First-principles data

compound  symmetry  case  functional  remark  result  experimental value
Cu4Ni3Co  P4mm  -  r2SCAN  -  unit-cell edge length a 3.522 Å; cell parameter along the c axis 7.119 Å; density 9.201 g/cm³; average nearest-neighbour interatomic distance 2.459 Å  -
Heusler SnCo2Ti  -  -  PBEsol  doubtful  near-E_F spin polarization 25.69 %  -
C18H4F4N4S4  P-1  at 1.5 GPa  HSE06+D3  -  maximum distance from H to its first-shell neighbors 1.082 Å; relative volume change -9.359 %  -
Mg5PrY2  I4/mmm  -  PBEsol  -  total magnetic moment per atom 0.3 μ_B/atom  -
PdHf2S6  P-1  -  SCAN0  -  calculated E_g (direct) 2.559 eV  -
Sn3S2SeTe3  R3  -  r2SCAN+D3(BJ)  -  atomic volume 28 Å^3/atom  -
AgCo7Ta4  R-3m  ε_[1-100] = -2%, uniaxial  HSEsol  -  calculated band-gap energy 0.0 eV  -
Al4ZnAs4S  R3m  -  HSE06  -  formation energy -0.7 eV/atom  -
MoRu2TiN4  P-3m1  at 12 GPa  BLYP  -  density of states within about 0.2 eV of the Fermi energy 0.780 states/eV per atom  -
Sb4SeSTe4  Pm  -  r2SCAN+D3(BJ)  -  m_e* 0.22 mₑ  -
β-silver orthovanadate  -  -  r2SCAN+rVV10  -  atomic volume 15 Å^3/atom  Ag3VO4 (C2/c): volume 14.55 Å³/atom (153 K, diffraction)
MoHf4N4  I4/m  -  r2SCAN+SOC  -  density of states within about 0.2 eV of the Fermi energy 0.176 states/eV per atom  -
La2TiGeO7  Cmc21  +1.5% shear strain between [001] and [100]  r2SCAN  -  average nearest-neighbour interatomic distance 1.974 Å; distance from germanium to the closest atom in its first coordination shell 1.799 Å; maximum distance from Ge to its first-shell neighbors 2.071 Å  -
CrV2TiN4  Cmmm  -  RPA@PBEsol  doubtful: it includes the strain energy of another functional's geometry  formation energy -1.0 eV/atom  -
CdSr2O3  C2/m  -  WC  -  calculated band-gap energy 2.0 eV  -
Ga2In4P5As  P3m1  ε_[1-100] = +1.5%, uniaxial  HSE06  -  unit-cell edge length a 4.134 Å; cell parameter along the c axis 20.09 Å; density 4.672 g/cm³; average nearest-neighbour interatomic distance 2.482 Å; distance from gallium to the closest atom in its first coordination shell 2.365 Å; maximum distance from Ga to its first-shell neighbors 2.493 Å  -